1. Y₃Sb₂Te (P3̄m1): r2SCAN unit-cell edge length a 4.386 Å, cell parameter along the c axis 10.73 Å, density ρ 5.924 g/cm3, mean nearest-neighbour distance 3.070 Å
2. ordered Hf₃Zr₀.₅Ti₀.₅N (I4/mmm): r2SCAN unit-cell edge length a 6.332 Å, cell parameter along the c axis 8.944 Å, density ρ 11.46 g/cm3, mean nearest-neighbour distance 2.423 Å
3. B20-type MnGe, tetrahedral magnetic structure: PBEsol unit-cell edge length a 4.642 Å, density ρ 8.470 g/cm3, mean nearest-neighbour distance 2.350 Å; vs experiment: MnGe (B20 (FeSi type), P213): a = 4.795 Å (X-ray powder diffraction)
4. ordered In₀.₃₇₅Ga₀.₁₂₅Al₀.₅Sb₀.₁₂₅As₀.₈₇₅ (Pm), ε_biax = +3.6% in the (100) plane: HSE06 unit-cell edge length a 7.071 Å, length of lattice vector b 4.310 Å, cell parameter along the c axis 14.34 Å, density ρ 4.539 g/cm3, mean nearest-neighbour distance 2.541 Å, shortest As–neighbor distance in the first coordination shell 2.461 Å
5. cubic Laves phase YCo2 (Fd-3m): PBEsol unit-cell edge length a 7.042 Å, density ρ 7.864 g/cm3, mean nearest-neighbour distance 2.633 Å; vs experiment: a = 7.22 Å
6. Hf₃TaFe₄ (P4/mmm): PBEsol unit-cell edge length a 3.073 Å, cell parameter along the c axis 12.32 Å, density ρ 13.41 g/cm3, mean nearest-neighbour distance 2.648 Å
7. In₄AlN₄Sb (R3m): r2SCAN unit-cell edge length a 3.380 Å, cell parameter along the c axis 53.44 Å, density ρ 6.256 g/cm3, mean nearest-neighbour distance 2.146 Å, shortest Al–neighbor distance in the first coordination shell 1.859 Å, largest Al–ligand distance in the first coordination shell 2.021 Å
8. In3AlP2As2 (P3m1): r2SCAN unit-cell edge length a 4.156 Å, cell parameter along the c axis 13.72 Å, density ρ 4.716 g/cm3, mean nearest-neighbour distance 2.532 Å
9. MgCo₆GaC₂ (Fm3̄m), ferromagnetic configuration: PBEsol unit-cell edge length a 7.410 Å, density ρ 7.699 g/cm3, mean nearest-neighbour distance 2.006 Å
10. ScGaAl2O6 (P-3m1), -3% uniaxial strain along [0001]: r2SCAN unit-cell edge length a 3.167 Å, cell parameter along the c axis 11.31 Å, density ρ 4.474 g/cm3, mean nearest-neighbour distance 1.887 Å, shortest O–neighbor distance in the first coordination shell 1.828 Å, largest O–ligand distance in the first coordination shell 2.092 Å
11. ordered PbS₀.₂Se₀.₈ (C2/m): HSE06 unit-cell edge length a 14.38 Å, length of lattice vector b 4.332 Å, cell parameter along the c axis 10.62 Å, density ρ 7.985 g/cm3, mean nearest-neighbour distance 3.040 Å, cell angle beta (conventional cell) 119.5 degrees
12. V₂Ta₃Nb₂C₇ (R3m): r2SCAN unit-cell edge length a 3.117 Å, cell parameter along the c axis 52.86 Å, density ρ 10.24 g/cm3, mean nearest-neighbour distance 2.180 Å, shortest V–neighbor distance in the first coordination shell 2.122 Å, largest V–ligand distance in the first coordination shell 2.165 Å
13. Fe₂CoPd₃Ni₂ (R3m), at 3 GPa: r2SCAN unit-cell edge length a 2.634 Å, cell parameter along the c axis 50.35 Å, density ρ 9.999 g/cm3, mean nearest-neighbour distance 2.520 Å, shortest Pd–neighbor distance in the first coordination shell 2.606 Å, largest Pd–ligand distance in the first coordination shell 2.826 Å
14. Si₄CSn₂Ge (P1), ordered, space group Cm, 67% unlike pairs: r2SCAN unit-cell edge length a 3.870 Å, length of lattice vector b 6.636 Å, cell parameter along the c axis 6.859 Å, density ρ 4.329 g/cm3, mean nearest-neighbour distance 2.236 Å
15. ordered InAs₀.₂Sb₀.₈ (R3m): r2SCAN unit-cell edge length a 4.577 Å, cell parameter along the c axis 56.03 Å, density ρ 5.568 g/cm3, mean nearest-neighbour distance 2.778 Å, shortest Sb–neighbor distance in the first coordination shell 2.817 Å, largest Sb–ligand distance in the first coordination shell 2.847 Å
16. C₈H₈O₂Te₂ (P1̄): HSE06+D3 unit-cell edge length a 4.090 Å, length of lattice vector b 5.917 Å, cell parameter along the c axis 10.51 Å, density ρ 2.621 g/cm3, mean nearest-neighbour distance 1.240 Å